Simulation summary

[r2SCAN meta-GGA] Ag2O4SiZn (space group No. 7), biaxial ε∥ = -0.8%, (001) plane: lattice constant a = 5.431 Å, lattice constant b = 5.414 Å, lattice constant c = 8.817 Å, density = 5.993 g/cm³, mean distance to the nearest neighbour = 1.848 Å, shortest distance from Si to its first shell of neighbours = 1.633 Å; vs measured: Ag2O4SiZn (Pc): a = 5.42 Å (powder X-ray diffraction, on the paper's own axes)
[r2SCAN meta-GGA] TeSeO4 (space group Ima2): lattice constant a = 6.745 Å, lattice constant b = 12.55 Å, lattice constant c = 4.430 Å, density = 4.793 g/cm³, mean distance to the nearest neighbour = 1.776 Å, shortest distance from Te to its first shell of neighbours = 1.901 Å; vs measured: TeSeO4 (Cc): density 4.927 g/cm³ (X-ray diffraction)
[DFT (PBEsol)] CoInLa3S7 (space group No. 173), opposite spins on successive (0001) layers: lattice constant a = 9.921 Å, lattice constant c = 6.265 Å, density = 5.068 g/cm³, mean distance to the nearest neighbour = 2.504 Å; vs measured: CoInLa3S7 (P63): a = 10.131, c = 6.276 Å (173 K, diffraction)
[r2SCAN meta-GGA] C2MoN4RuTa4 (space group No. 8), biaxial ε∥ = +1%, (001) plane: lattice constant a = 10.33 Å, lattice constant b = 5.871 Å, lattice constant c = 5.363 Å, density = 11.86 g/cm³, mean distance to the nearest neighbour = 2.047 Å, shortest distance from Ru to its first shell of neighbours = 2.044 Å
[DFT (PBEsol)] CoAs (space group P63/mmc): lattice constant a = 3.514 Å, lattice constant c = 4.949 Å, density = 8.399 g/cm³, mean distance to the nearest neighbour = 2.376 Å; vs measured: CoAs (orthorhombic, Pnma): density 8.22 g/cm³ (298 K)
[HSE06 hybrid DFT] AlGa4NP4 (space group R3m), -1.5% biaxial strain in the (0001) plane: lattice constant a = 3.665 Å, lattice constant c = 46.16 Å, density = 4.117 g/cm³, mean distance to the nearest neighbour = 2.216 Å, shortest distance from P to its first shell of neighbours = 2.292 Å, longest distance from P to its first shell of neighbours = 2.352 Å
[DFT (PBEsol)] In2BiSb (space group P21/m), +0.75% biaxial strain in the (100) plane: lattice constant a = 4.751 Å, lattice constant b = 4.910 Å, lattice constant c = 9.747 Å, density = 8.185 g/cm³, mean distance to the nearest neighbour = 3.052 Å, shortest distance from Sb to its first shell of neighbours = 3.030 Å
[DFT (PBEsol)] LiAgSO4 (space group I-4): lattice constant a = 5.064 Å, lattice constant c = 7.513 Å, density = 3.634 g/cm³, mean distance to the nearest neighbour = 1.679 Å
[HSE06 hybrid DFT] AsCsS3 (space group No. 71): lattice constant a = 7.410 Å, lattice constant b = 9.326 Å, lattice constant c = 9.943 Å, density = 2.939 g/cm³, mean distance to the nearest neighbour = 2.457 Å
[r2SCAN meta-GGA] ordered CsHgBrI1.5Cl0.5 (space group No. 6), -0.8% strain applied along the [001] axis: lattice constant a = 8.067 Å, lattice constant b = 6.795 Å, lattice constant c = 8.668 Å, density = 4.564 g/cm³, mean distance to the nearest neighbour = 2.825 Å, shortest distance from I to its first shell of neighbours = 2.744 Å
[r2SCAN+D3(BJ)] C14H8ClNO2 (space group No. 19), under 3 GPa: lattice constant a = 6.588 Å, lattice constant b = 6.752 Å, lattice constant c = 20.89 Å, density = 1.842 g/cm³, mean distance to the nearest neighbour = 1.182 Å, shortest distance from Cl to its first shell of neighbours = 1.724 Å; vs measured: C14H8ClNO2 (P212121): a = 6.819, b = 7.706, c = 21.749 Å (294 K, diffraction, on the paper's own axes)
[r2SCAN meta-GGA] lanthanum stannate pyrochlore: lattice constant a = 10.73 Å, density = 6.748 g/cm³, mean distance to the nearest neighbour = 2.147 Å, shortest distance from Sn to its first shell of neighbours = 2.081 Å, longest distance from Sn to its first shell of neighbours = 2.081 Å; vs measured: a = 10.703 Å (pyrochlore, neutron powder diffraction)